PtTiO4 (Cmmm); HSE06; computed minimum direct band gap: 1.33 eV; mass per unit volume: 8.07 g/cc; energy relative to the most stable decomposition products: 15 meV per atom
InAlN2 (Pna21), Cd on In's site; r2SCAN, against HSE06's band edges; E$_{A}$ − E$_{V}$: 0.84 eV; min(E$_{T}$ − E$_{V}$, E$_{C}$ − E$_{T}$) for the deepest defect level: 0.84 eV
kesterite Cu$_{2}$Se$_{4}$SnZn (I$\bar{4}$, no. 82); HSE06; computed band gap: 0.80 eV [expt.: band gap = 0.95 eV (tetragonal (kesterite or stannite), 300 K, spectroscopic ellipsometry)]
AuLa$_{4}$ (I4/m, no. 87); r2SCAN; mean formation energy of a set of vacancies: 0.76 eV
Ag2HgSnSe2S2 (P1); r2SCAN+rVV10; compression modulus: 29 GPa
(20$\bar{1}$)-oriented Nb$_{2}$TaTe$_{6}$ surface (C2/m, no. 12); r2SCAN+D4; surface energy: 0.19 J/m2
Hf$_{5}$NSi$_{3}$ (P6$_{3}$/mcm, no. 193); PBEsol; mass per unit volume: 11.50 g/cc; energy relative to the most stable decomposition products: -21 meV per atom; total DOS at the Fermi energy: 0.31 per eV per atom
O$_{7}$Sr$_{3}$Zr$_{2}$ (I4/mmm, no. 139); r2SCAN+rVV10; magnetic moment: 0.00 μB per atom
Ga2SeS2 (I41md); an optimally tuned hybrid with spin-orbit coupling; computed band gap: 4.20 eV
alpha-Bi2O3 (P21/c), Fe on Bi's site; r2SCAN, against HSE06's band edges; E$_{C}$ − E$_{D}$: 2.42 eV; E$_{A}$ − E$_{V}$: 2.25 eV; min(E$_{T}$ − E$_{V}$, E$_{C}$ − E$_{T}$) for the deepest defect level: 1.12 eV
(001)-oriented Cd$_{4}$Zr$_{3}$ surface (I4/mmm, no. 139); r2SCAN; r2SCAN-calculated fluorine adsorption energy ΔE_F: -0.814 eV
C$_{2}$O$_{6}$Ti (P2$_{1}$/c, no. 14); HSE06; E$_{f}$: -1.92 eV/atom
Cd$_{2}$Hg$_{2}$Se$_{5}$Zn (I$\bar{4}$m2, no. 119), S in an interstitial position (S$_\text{i}$); the study of a defect (r2SCAN+rVV10, against HSE06's band edges); formation energy of the defect with the Fermi level at mid-gap, under growth conditions that favour it: 1.57 eV; midgap interstitial formation energy E$_{form}$ relative to the elemental phase: 1.28 eV
FeP4 (C2221); HSE06; computed band gap: 1.84 eV [expt.: FeP4 (monoclinic, P21/c): band gap = 0.32 eV (300 K, thermal gap, twice the resistivity activation energy, resistivity vs temperature)]
Mg2Zn3SeS4 (I-4m2); r2SCAN+rVV10; E$_{f}$: -1.18 eV/atom
RbCaAs (P4/nmm); HSE06; computed band gap: 2.03 eV